CuAu-ordered InGaSb2 (P-4m2)
functional: LAK
calculated bandgap energy: 0.0 eV
experiment: Ga0.5In0.5Sb (alloy, F-43m): band gap = 0.34 eV

CuAu-I Ga0.5Al0.5As
functional: r²SCAN
volume: 23 Å³/atom

PbZnTe2 (P63mc)
functional: GGA-PBE
calculated bandgap energy: 0.6 eV

SbVSe4, freestanding sheet, +1.6% uniaxial strain in its plane, at right angles to a shortest lattice vector
functional: GGA-PBEsol
WF: 5.3 eV

Sc5AlN6 (C2/m), +1% uniaxial strain along [100]
functional: GGA-PBE
ΔE vs. the undeformed cell: 1.263 meV atom⁻¹
longitudinal stress in uniaxial tension (+) or compression (−): 3.872 GPa

NaLiTaNbO6 (R3), +0.5% uniaxial strain along [1-100]
functional: PBE0@PBE
calculated bandgap energy: 5.8 eV

ordered In1.5Al0.5O3 (R3), +1.6% biaxial strain in the (0001) plane
functional: GGA-PBEsol
electron effective mass m*: 0.19 m₀

ordered PtGe0.5Si0.5 (Pmn2_1), +1.5% biaxial strain in the (001) plane
functional: GGA-PBE
near-Fermi-level density of states (DOS, window half-width ≈ 0.2 eV): 0.255 states/eV per atom
ΔE vs. the undeformed cell: 4.808 meV atom⁻¹
half-trace of the in-plane stress tensor (compression negative): 3.112 GPa

beta-silicon tetrabromide, -1.5% uniaxial strain along [001]
functional: rev-vdW-DF2
volume: 32 Å³/atom
experiment: unstrained SiBr4 (P21/c): volume = 33.91 Å³/atom (147 K, diffraction)

HgZnTe2 (R3m)
functional: AM05
remark: without LO-TO splitting
ω_max(Γ): 190 cm⁻¹

TaSiC2 (P3m1)
functional: GGA-PBE
remark: doubtful: it includes the strain energy of another functional's geometry
E_f: 0.1 eV/atom

CaZnO2 (P3m1)
functional: GGA-PBE
volume: 15 Å³/atom

Li2MnFeO4 (I-4m2)
functional: GGA-PBEsol
near-Fermi-level density of states (DOS, window half-width ≈ 0.2 eV): 0.468 states/eV per atom
spin polarisation of the electronic states near the Fermi level: -43.60 %
largest local magnetic moment (spin contribution): 3.680 Bohr magnetons

ScGe2SbTe5 (P3m1), +1% biaxial strain in the (0001) plane
functional: rev-vdW-DF2
calculated smallest valence-to-conduction band gap at the same k-point: 0.409 eV

Nb3TiC3Si (P3m1)
functional: MACE-MPA-0 (machine-learned potential)
lowest optical-branch frequency at the BZ center (negative for an imaginary mode): 55.77 cm⁻¹

SnGe3Se4 (Cm)
functional: r²SCAN
remark: doubtful: it includes the strain energy of another functional's geometry
E_f: -0.2 eV/atom

fluorite-type nickel disilicide
functional: PET-OMAD-S (machine-learned potential)
remark: without LO-TO splitting
ω_max(Γ): 316 cm⁻¹

GeSiC (P3m1)
functional: GGA-PBE
remark: doubtful: it includes the strain energy of another functional's geometry
E_f: 0.4 eV/atom

MoSiC2 (P3m1)
functional: GGA-PBE
near-Fermi-level density of states (DOS, window half-width ≈ 0.2 eV): 0.436 states/eV per atom

K2BiSbF12 (Cmmm), -1.5% uniaxial strain along [100]
functional: GGA-PBEsol
remark: doubtful
unit-cell edge length b: 7.694 Å
shortest bond length from K to its first coordination sphere: 2.608 Å
d_max from K to its first coordination shell: 2.633 Å

LiNiSiO4 (Imma)
functional: PBE+U
volume: 9 Å³/atom

CrI2 (P21), -1% uniaxial strain along [100]
functional: PBE+D3(BJ)
magnetic moment per atom: 0.0 μB/atom

Ba3PbTa2O9 (P-3m1)
functional: MACE-MPA-0 (machine-learned potential)
volume: 16 Å³/atom

B2 rhodium aluminide
functional: LDA
remark: doubtful
average vF: 5.341 10⁵ m/s

YLuSi2O7 (C2), +1.6% uniaxial strain along [001]
functional: PET-MAD-S 1.6 (machine-learned potential)
volume: 13 Å³/atom

2H-SnS2 (P-3m1)
functional: GLLB-SC
calculated smallest valence-to-conduction band gap at the same k-point: 2.857 eV
experiment: smallest direct gap = 2.88 eV (optical measurement)

In2O3 (indium oxide) (Pnma)
functional: SevenNet-0 (machine-learned potential)
total energy with respect to the Pbca structure: 168.2 meV atom⁻¹

rhombohedral Bi (R-3m)
functional: GGA-PBEsol
volume: 34 Å³/atom
experiment: volume = 35.38 Å³/atom (diffraction)

Mg3CdSe2Te2 (Pmmm)
functional: r²SCAN
electron effective mass m*: 0.17 m₀

CaMgTe4 (P2_1/c)
functional: PBE0@PBE
calculated smallest valence-to-conduction band gap at the same k-point: 2.864 eV

HFeS2 (Cmcm)
functional: LDA
remark: doubtful
near-Fermi-level density of states (DOS, window half-width ≈ 0.2 eV): 0.750 states/eV per atom

In6N5P (P3m1), +1.6% biaxial strain in the (0001) plane
functional: r²SCAN
near-Fermi-level density of states (DOS, window half-width ≈ 0.4 eV): 0.053 states/eV per atom
ΔE vs. the undeformed cell: 5.650 meV atom⁻¹
half-trace of the in-plane stress tensor (compression negative): 3.313 GPa